Simulation summary

At the B3LYP level, PbCd3SeTe3 [Pmm2] (+1% (001) biaxial strain) shows a computed Eg^dir of 2.553 eV. According to GW (G0W0 from r2SCAN), Zr4Pt4SnGeSi2 [Pm] (uniaxial [001] strain of -2.4%) has a computed Eg^dir of 1.446 eV. At the GW (G0W0 from PBE) level, a 2D slab of SnInBiTe4 (uniaxially strained by +3% along a shortest lattice vector) shows a computed Eg^dir of 1.142 eV. Measurements on Xe (solid, Fm-3m) at ambient pressure find a band gap of 9.3 eV (55 K). According to rVV10, Xe [P63/mmc] (at 1.5 GPa) has a computed Eg^dir of 5.894 eV. According to GW (G0W0 from PBEsol), GeCl2F3I [Cmce] has a computed Eg^dir of 4.735 eV. At the rVV10 level, TiSHI [R3m] shows a computed Eg^dir of 1.202 eV. According to GW (G0W0 from r2SCAN), AlSBr [C2/m] has a computed Eg^dir of 5.767 eV. At the evGW@r2SCAN level, GaAlPAs [Pmm2] (biaxially strained by -3% in the (001) plane, cell otherwise fixed) shows a computed Eg^dir of 2.281 eV. At the rMGGAC level, Ga2TeS [R3m] (uniaxial [1-100] strain of -2%) shows a computed Eg^dir of 1.726 eV. According to DFT-HSE06, Ba2AgLiTe2F2 [P-4m2] has a computed Eg^dir of 2.912 eV and a hole effective mass (harmonic mean over directions) of 0.547 m_e. According to revPBE0, Ca2GeS4 [P2_1/m] (uniaxial [001] strain of +1.2%) has a computed Eg^dir of 4.194 eV. At the HISS level, CsGeBiCl6 [P312] (keeping the CsGeBiBr6 lattice) shows a computed Eg^dir of 4.258 eV. According to DD-r2SCANH, C16H6S6 [C2/c] (under an applied pressure of 6 GPa) has a computed Eg^dir of 2.294 eV. According to DFT-r2SCAN, Ba3GeS4 [P4/mmm] has a computed Eg^dir of 1.538 eV. As measured, In0.5Ga0.5N (alloy, wurtzite, P63mc) has a band gap of 1.75 eV (film, 295 K, optical absorption). According to GW (G0W0 from HSE06), InGaN2 [R-3m] has a computed Eg^dir of 1.743 eV. At the GW (G0W0 from HSE06) level, K4Na2SbBi [P-6m2] (uniaxial [1-100] strain of -2.4%) shows a computed Eg^dir of 0.870 eV. At the DFT-HSE06 level, Rb2SiH6 [Fm-3m] (-1% biaxial strain in the (111) plane) shows a computed Eg^dir of 3.600 eV, a hole effective mass (harmonic mean over directions) of 1.426 m_e, an E_strained − E_unstrained of 0.418 meV per atom and a mean in-plane stress (negative in compression) of -0.355 GPa. Experiment gives unstrained ScVO4 (I41/amd) an optical gap of 3.49 eV (77 K, lowest band of the luminescence excitation spectrum). At the AK13 level, zircon-type ScVO4 [I41/amd] (+2% biaxial strain in the (001) plane) shows a computed Eg^dir of 3.221 eV. According to DFT-HSE06, Sc6MoO12 [R-3] has a computed Eg^dir of 3.904 eV. According to DFT-HSE06, Ca4Cu2S5O [C2/m] (remark: doubtful) has a computed Eg^dir of 0.804 eV. At the mBEEF level, SOI2 [P2_1/c] (under an applied pressure of 1 GPa) shows a computed Eg^dir of 1.481 eV. At the PBE0 level, ZnPbSeTe [P3m1] shows a computed Eg^dir of 2.231 eV. At the DD-RSH-CAM level, Sr2HfPtO6 [Fm-3m] (at 2.5 GPa) shows a computed Eg^dir of 4.927 eV and a median optical transition energy of 10.55 eV. In the lab, SnO2 (P42/mnm) shows a band gap of 3.5 eV (n-type electrode). At the DD-r2SCANH level, SnO2 [Pbca] shows a computed Eg^dir of 3.968 eV.